Computed values

MACE-MPA-0 (machine-learned potential) gives a neutral Zn vacancy (site 1 of 5) in MgZn5S3Te3 (P3m1) (36-atom cell, from the pure elements) a formation energy E_f of 2.19 eV. DFT-PBEsol predicts that Fe at the Mn position in Co2 Mn1 (Fd3̄m, #227) (1-in-8 replacement) has a cell parameter a of 6.521 Å, a ⟨d⟩ from the doped site to its 16 NNs of 2.726 Å and a ΔV_atom/V_atom of -0.567 %. DFT-r2SCAN predicts that I at the Te position (next to 2 Hg and 2 Mg) in Cd2 Hg1 Mg2 Te5 (Cm, #8) (1-in-15 replacement) has a ΔE_sub of 0.57 eV. DFT-PBEsol predicts that Fe substituting for Co (site 5 of 5) in Ru2Rh3Co5 (P3m1) (20% Fe) (remark: doubtful) has a density of electronic states g(E) within roughly 0.4 eV on either side of the Fermi level of 1.190 states/eV per atom, a spin polarization near the Fermi level of -13.38 %, a M_tot per cell of 6.603 Bohr magnetons and a largest local magnetic moment (spin contribution) of 1.776 Bohr magnetons. SCAN+rVV10 predicts that Cl substituting for O in BeO (F-43m) (1 in 27) has a calculated largest eigenvalue gap in the neighborhood of the Fermi level of 7.299 eV and a calculated HOMO-LUMO gap of 0.000 eV. As measured, undoped BeO (wurtzite, P63mc) has a band gap of 10.6 eV. PBEsol+DMFT gives a (100)-oriented surface of Ag1 Ba1 Te3 V1 (P2₁/m, #11) (film thickness 7.8 Å) a largest local d moment surviving at long times in the paramagnet of 2.459 Bohr magnetons and a largest equal-time local magnetic moment of any d shell of 2.783 Bohr magnetons. DFT-PBEsol gives Pb at the Mo position (next to 4 Nb and 4 Ta) in ordered Ta₀.₂₅Nb₀.₇₅Mo (Pmmm, #47) (1-in-16 replacement) a density of electronic states g(E) within roughly 0.4 eV on either side of the Fermi level of 0.680 states/eV per atom. DFT-r2SCAN predicts that Co substituting for Ir in LiSr3IrO6 (R-3c) (1 in 4) (remark: doubtful: the run may have ended in a false, metastable or unconverged electronic or spin state) has a ⟨d⟩ from the doped site to its 6 NNs of 1.940 Å. DFT-r2SCAN gives a neutral Zr vacancy in Hf2 Sb3 Zr3 (P6₃/mcm, #193) (32-atom supercell) a density of electronic states g(E) within roughly 0.4 eV on either side of the Fermi level of 0.668 states/eV per atom. DFT-PBEsol gives P substituting for Bi in Hf6VBi2 (P31m) (1 in 6) a density of electronic states g(E) within roughly 0.4 eV on either side of the Fermi level of 0.774 states/eV per atom. DFT-PBEsol predicts that Nb at the Ge position (4-fold site) in Ge₃N₄ (germanium nitride) (I4₁/amd, #141) (1-in-12 replacement) (remark: doubtful) has a M_tot per cell of 0.319 Bohr magnetons and a largest local magnetic moment (spin contribution) of 0.149 Bohr magnetons. mTASK predicts that Pb2 Sr1 Te3 (Immm, #71) (remark: doubtful) has a conduction-band effective mass of 0.17 mₑ. DFT-HSE06 predicts that chalcopyrite BeGeN₂ has a calculated minimum direct band gap of 4.530 eV. Experiment gives BeGeN2 (Pmc21) a band gap of 4.9 eV (powder, diffuse reflectance). AM05 predicts that a (110)-oriented surface of Ge1 Ni5 (Cmme, #67) (film thickness 8.1 Å) has a calculated VBM–CBM gap of 0.00 eV. DFT-HSE06 gives the (110) surface of PdNi4 (I4/m) (12.0 Å film) a calculated VBM–CBM gap of 0.00 eV. DFT-HSE06 predicts that Al1 Sc1 Zr2 (P4/mmm, #123) has a density of electronic states g(E) within roughly 0.4 eV on either side of the Fermi level of 0.849 states/eV per atom, a G_VRH of 44.54 GPa, a Hill-averaged Young's modulus of 114.6 GPa, a C11 of 138.8 GPa, a C12 of 72.83 GPa and a C13 of 62.56 GPa.